DFT results

compound	symmetry	case	theory	remark	result	observed
ordered Sn0.5Ge0.5Se0.5S0.5	Pm, No. 6	2 + 2 superlattice	r²SCAN	doubtful	electron effective mass 0.23 electron masses	-
BiTeF	P6_3mc, No. 186	-	HSE06@PBE	doubtful: differences from other cells or methods may come from unequal k-meshes, smearings or other settings	calculated band gap 1.7 eV	-
cubic cesium germanium tribromide	Pm-3m, No. 221	-	PET-MAD-S 1.6 (machine-learned potential)	-	volume 34 Å³ per atom	-
W6ReMo	P-4m2, No. 115	1 + 1 superlattice	GGA-PBE	-	density 17.79 g/cm³; mean distance to the nearest neighbour 2.601 Å; lattice constant a 5.056 Å; lattice constant c 5.057 Å; mean distance from Mo to its 14 nearest neighbours 2.938 Å; mean distance from Re to its 14 nearest neighbours 2.938 Å	-
Lu2Au2SnGe	P3m1	2 + 2 superlattice	LDA	-	density 12.81 g/cm³; mean distance to the nearest neighbour 2.739 Å; lattice constant a 4.456 Å; lattice constant c 14.10 Å; mean distance from Ge to its 10 nearest neighbours 2.925 Å; mean distance from Sn to its 10 nearest neighbours 2.989 Å	-
SnSb2Te4	-	nanosheet, two layers, parallel, Te over Te	rVV10	-	lattice constant a 4.401 Å; mean distance to the nearest neighbour 3.113 Å; height between the outermost atoms 26.43 Å; spacing of the two layers' centres 15.12 Å	-
Hf2Zr2NbVN6	P3m1, No. 156	1 + 1 superlattice	GGA-PBE	not the ground state	volume 11 Å³ per atom	-
ordered In0.5Ga0.5Te	-	nanosheet	PBE+D3(BJ)	-	formation energy -0.2 eV per atom	-
SbGaSe2S	-	nanosheet, two layers, parallel, Se over S	PBE+D3	doubtful: it includes the strain energy of another functional's geometry	binding energy of the two layers 0.208 J/m²	-
Sb2SeTe2	-	sheet	PBE+D3(BJ)	-	formation energy -0.1 eV per atom	-
AuSn2Sb2	Aea2	1 + 1 superlattice	r2SCAN+rVV10	doubtful	density of states within about 0.4 eV of the Fermi level 0.460 states/eV per atom	-
NiAgCu2Al2	P4mm, No. 99	1 + 1 superlattice	MACE-MPA-0 (machine-learned potential)	-	bulk modulus 115 GPa	-
Ge2SbScSe5	-	nanosheet	r²SCAN	doubtful	electron affinity 4.1 eV	-
Fe4CoCuNi2	P4/mmm	1 + 1 superlattice	MACE-MPA-0 (machine-learned potential)	-	elastic constant C44 103.2 GPa	-
TaWMo2P4	Pmm2, No. 25	-	r²SCAN	-	calculated band gap 0.0 eV	-
tin(IV) sulfide (SnS2)	-	nanosheet, two layers, parallel, S over a deeper S	LDA	-	ionization energy 6.9 eV	-
Cd2AsH	P4/mmm, No. 123	-	GGA-PBEsol	-	volume 18 Å³ per atom	-
ordered SnS0.5Se0.5	P3m1, No. 156	-	GGA-PBE	-	volume 29 Å³ per atom	-
titanium diselenide (TiSe2)	-	nanosheet, two layers, turned 180°, Se over Ti	LDA	-	calculated band gap 0.0 eV	-
ordered PbGe0.5Si0.5	P-4m2, No. 115	-	GGA-PBE	-	density of states within about 0.4 eV of the Fermi level 0.141 states/eV per atom	-
BiSbSe3	-	nanosheet, two layers, turned 180°, Se over Se	HSE06+D3(BJ)	-	calculated band gap 0.9 eV	-
α-BeCl2	Ibam	-	SevenNet-0+D3(BJ) (machine-learned potential)	-	volume 22 Å³ per atom	volume = 22.58 Å³/atom (diffraction)
TaVC2	Imm2, No. 44	-	PET-OMat-S (machine-learned potential)	-	formation energy -0.2 eV per atom	-
Zn2PBr	-	sheet, two layers, turned 180°, Br over P	HSE	-	calculated smallest direct gap 1.031 eV	-
TiNiCo2Si2	Pmc2_1, No. 26	1 + 1 superlattice	PET-OMat-S (machine-learned potential)	-	bulk modulus 183 GPa	-
cadmium(II) chloride (CdCl2)	-	nanosheet	PBEsol+D3	-	ionization energy 8.1 eV	-
ordered W0.5Mo0.5Co3	P-6m2, No. 187	-	r²SCAN	-	magnetic moment 0.5 μB per atom	-
Pb2Sn2TeSSe2	P4/mmm	3 + 3 superlattice	GGA-PBEsol	-	volume 28 Å³ per atom	-
ordered ZnSe0.5Te0.5	Pmn2_1, No. 31	-	GGA-PBEsol	-	lattice constant a 4.126 Å; lattice constant b 7.142 Å; lattice constant c 6.771 Å; density 5.615 g/cm³; mean distance to the nearest neighbour 2.483 Å; mean distance from Te to its 4 nearest neighbours 2.598 Å	-
perovskite cesium cadmium fluoride	-	-	GGA-PBEsol	-	volume 18 Å³ per atom	-
ScSbTe3	-	nanosheet, two layers, turned 180°, Te over a deeper Te	PBE+D3(BJ)	doubtful	ionization energy 3.4 eV	-
Li2TaNbO6	R3	1 + 1 superlattice	SevenNet-0 (machine-learned potential)	-	volume 11 Å³ per atom	-